Calculated properties

Crystal; Space group; System; experiment; Functional; Remark; Result
monoclinic TiSi₂O₆; #5; -; -; r²SCAN; -; calculated band-gap energy 4.7 eV
HfWO4; Cmmm; -; -; PBEsol; -; density of states within about 0.2 eV of the Fermi energy 0.713 states/eV per atom
HfSeS; C2/m; -; -; GW (G₀W₀@PBE); -; calculated band-gap energy 1.3 eV
orthorhombic Ga₂BAsSb₂(100) surface; #44; 4.0 Å thick film; -; PBE+D3(BJ); -; IP 4.8 eV
trigonal TiMoS₃Se; #156; neutral Mo on the Se site (Mo_Se) (next to 3 Mo), 36-atom supercell; -; PBE; -; density of states within about 0.4 eV of the Fermi energy 0.465 states/eV per atom
HfTiS2Se2; Pm; sheet, 1 layer; -; rev-vdW-DF2; -; workfunction 5.6 eV
orthorhombic Ti₂HfCN₂; #44; neutral N vacancy (V_N) (site 2 of 2), 30-atom supercell; -; PBEsol; -; "mean outward NN displacement Δr around the defect 0.076 Å; largest atomic shift in the host crystal 0.101 Å"
Mg5Pb; P-62m; (10-10) surface, 19.3 Å film; -; PBEsol; -; density of states within about 0.2 eV of the Fermi energy 0.510 states/eV per atom
zinc-blende GaAs; -; -; volume = 22.59 Å³/atom (diffraction); PBEsol+D3(BJ); -; volume 23 Å³ per atom
HfTiO4; I41md; -; HfTiO4 (orthorhombic alpha-PbO2 type, disordered, Pbcn): formation enthalpy = -2034 kJ/mol (powder, 298 K, oxide-melt solution calorimetry with tabulated oxide enthalpies); LAK; doubtful: it includes the strain energy of another functional's geometry; formation energy from the elements -3.6 eV atom⁻¹
monoclinic ordered Hf₀.₄Zr₀.₆N; #12; -; -; PBE; -; density of states within about 0.4 eV of the Fermi energy 0.326 states/eV per atom
monoclinic ordered Ge₀.₆Si₀.₄; #8; B substitutional on Si (B_Si) (next to 3 Ge and 1 Si), 12.5% B-doped; -; r²SCAN; -; "cell length a 20.13 Å; lattice constant b 3.887 Å; lattice constant c 5.504 Å; average of the 4 shortest interatomic distances from the doping site 2.115 Å; relative change in volume per atom -4.206 %"
tetragonal GeSi₅; #119; neutral Si on the Ge site (Si_Ge), 30-atom supercell; -; PBEsol; -; "calculated largest spacing between adjacent energy levels near the Fermi level 0.465 eV; calculated gap between the highest occupied and lowest unoccupied levels 0.465 eV"
cubic KNaTaNbO₆; #216; -; -; PBE; -; formation energy from the elements -2.6 eV atom⁻¹
gray antimony (Sb); -; (112̄0) surface, 8.8 Å thick film; Sb (R-3m): work function = 4.55 eV (polycrystal, preferred literature value); PBE+D4; -; workfunction 4.4 eV
Mn2SbBi; P-6m2; (11-20) surface, 4.2 Å film; -; PBE; -; workfunction 4.3 eV
corundum V₂O₃(0001) surface; -; 9.5 Å thick film; -; PBEsol+U; doubtful: the run may have ended in a false, metastable or unconverged electronic or spin state; magnetization M 0.6 μ_B/atom
fcc Ti; -; neutral H interstitial (Hᵢ), 36-atom supercell; -; PBEsol; -; largest atomic shift in the host crystal 0.039 Å
In8AlGaP2As8; Pm; -; -; vdW-DF-cx; doubtful: it includes the strain energy of another functional's geometry; formation energy from the elements -0.2 eV atom⁻¹
orthorhombic Sc₅In₂N₇; #71; Sn substitutional on In (Sn_In), on 1 of 4 sublattice sites; -; PBEsol; -; "cell length a 3.202 Å; lattice constant b 4.532 Å; lattice constant c 22.30 Å; average of the 6 shortest interatomic distances from the doping site 2.231 Å; relative change in volume per atom -0.398 %"
orthorhombic AlOCl; #59; N substitutional on O (N_O), on 1 of 8 sublattice sites; -; LDA; -; "total spin moment m_s of the cell 1 Bohr magnetons; largest on-site spin moment 0.628 Bohr magnetons"
orthorhombic ordered In₀.₆Ga₀.₄As(100) surface; #44; 6.3 Å thick film; -; WC; -; calculated minimum direct band gap 0.679 eV
HfZrSe2Te2; Pm; sheet, 1 layer; -; PBE+D3(BJ); -; workfunction 4.8 eV
rhombohedral Zn₂Ti₃O₈(0001) surface; #166; 14.1 Å thick film; -; PBEsol; -; "mean NN distance 1.932 Å; film thickness (nucleus to nucleus) 11.97 Å; shortest interatomic distance 1.882 Å"